DFT results

We ran DFT (PBEsol) on a thin film exposing the (110) face of lutetium monoselenide (about 10 Å thick, with scandium in place of the outermost lutetium) and found that its WF is 3.13 eV. When the (100) surface of Pt2GeSi (space group Pmn21) (3.7 Å film) is calculated with DFT (PBE), the WF is 4.83 eV. When the (001) surface plane of nickel monosilicide (space group Pmmn) (film thickness 9.4 Å) is calculated with DFT (PBE), the WF is 4.63 eV. Measurements on NiSi (Pnma) find a work function of 4.82 eV. We ran DFT (PBE) on the (110) surface plane of vanadium nitride (space group F-43m) (film thickness 7.7 Å) and found that its WF is 4.61 eV. In experiments on VN (Fm-3m), the work function is 2.75 eV (thermionic emission). When the (111) surface plane of nickel (film thickness 5.9 Å) is calculated with DFT (PBE), the WF is 4.98 eV. When it is measured, the work function is 5.3 eV ((111) face). We ran DFT (PBEsol) on the (110) surface plane of manganese (space group Fm-3m) (film thickness 8.7 Å) (remark: doubtful) and found that its WF is 4.41 eV. In experiments on Mn (I-43m), the work function is 3.91 eV (thermionic). We ran DFT (PBE) on the (100) surface plane of GeMoSi (space group I4mm) (film thickness 4.9 Å) and found that its WF is 4.75 eV. When the (100) surface plane of bct indium (film thickness 8.4 Å) is calculated with DFT (PBEsol), the WF is 3.94 eV. In experiments on In (I4/mmm), the work function is 4.2 eV. We ran DFT (PBE) on the (11-20) surface of nickeline (NiAs) (space group P63/mmc) (7.3 Å film) and found that its WF is 4.88 eV. When the (100) surface of Mn2FeSn (space group Ama2) (6.3 Å film) is calculated with RPBE, the WF is 4.02 eV. We ran DFT (PBEsol) on the (001) surface plane of Al2CoPt (space group P21) (film thickness 14.2 Å) and found that its WF is 4.67 eV. We ran DFT (PBEsol) on the (100) surface plane of ordered W0.5Mo0.5Si2 (space group Cmmm) (film thickness 4.6 Å) and found that its WF is 4.37 eV. We ran r2SCAN+D3(BJ) on the (10-10) surface plane of N3Sc2V (space group P-3m1) (film thickness 8.0 Å) and found that its WF is 2.98 eV. We ran DFT (PBE) on a thin film exposing the (110) face of tantalum (about 9 Å thick, with niobium in place of the outermost tantalum) and found that its WF is 4.54 eV. When the (11-20) surface plane of CoGe2NiSi2 (space group R3m) (film thickness 5.8 Å) is calculated with DFT (PBE), the WF is 4.73 eV. We ran PW91 on a neutral vacancy on the Se sublattice (VSe) (next to 1 Ga) in a sheet of GaIn2Se4 (28 atoms/cell) (remark: doubtful) and found that its WF is 4.09 eV. We ran DFT (PBEsol) on P substituting for Se (6-fold site) in a sheet of Bi2Sb2As2Se2Te7 (1 in 4) (remark: doubtful) and found that its WF is 5.20 eV. When the (010) surface plane of titanium monosilicide (space group Cmmm) (film thickness 10.3 Å) is calculated with DFT (PBEsol), the WF is 3.73 eV. When a 2D sheet of NbSe4W (space group C2/m) (1 monolayer) is calculated with rev-vdW-DF2, the WF is 5.47 eV. When the (100) surface plane of Cu2O3Sr (space group Cmmm) (film thickness 9.8 Å) is calculated with WC, the WF is 4.15 eV. When the (001) surface plane of Ag2HgSr (space group Cmcm) (film thickness 3.8 Å) is calculated with DFT (PBE), the WF is 4.06 eV. We ran DFT (PBEsol) on the (010) surface plane of Al2As3Ga4Sb3 (space group Cm) (film thickness 6.3 Å) (remark: doubtful) and found that its WF is 4.84 eV. We ran revPBE on the (110) surface plane of CaF2-type nickel disilicide (film thickness 3.8 Å) and found that its WF is 4.24 eV. Experiment gives NiSi2 (Fm-3m) a work function of 5.03 eV. We ran MS2 on the (10-10) surface plane of Mo2Nb (space group P-3m1) (film thickness 13.1 Å) (remark: doubtful: the cells may differ in a second way, such as a distortion that only some of them made, so their differences needn't come from the stated change) and found that its WF is 4.31 eV. We ran DFT (PBE) on the (110) surface of NbFeZn2 (space group P4/mmm) (5.8 Å film) and found that its WF is 4.20 eV. When the (100) surface of orthorhombic NiGe (space group Pnma) (10.6 Å film) is calculated with DFT (PBEsol), the WF is 4.68 eV. We ran DFT (PBEsol) on the (11-20) surface of HfZrSe4 (space group R-3m) (9.9 Å film) and found that its WF is 4.92 eV. When a 2D sheet of zirconium diselenide (space group P63/mmc) (5L) is calculated with PBE+D3(BJ), the WF is 5.68 eV. Experimentally, ZrSe2 (P-3m1) has a work function of 5.22 eV (single crystal, (001) face, photoemission). When the (100) surface plane of GeSiW (space group I4mm) (film thickness 9.9 Å) is calculated with r2SCAN meta-GGA, the WF is 4.90 eV. We ran DFT (PBE) on the (010) surface plane of IrO4W (space group Cmmm) (film thickness 6.6 Å) and found that its WF is 5.07 eV. We ran DFT (PBE) on the (001) surface plane of ReSTe (space group F-43m) (film thickness 15.3 Å) and found that its WF is 4.72 eV. When the (110) surface plane of InN2Y (space group P4/mmm) (film thickness 9.5 Å) is calculated with DFT (PBE), the WF is 3.62 eV.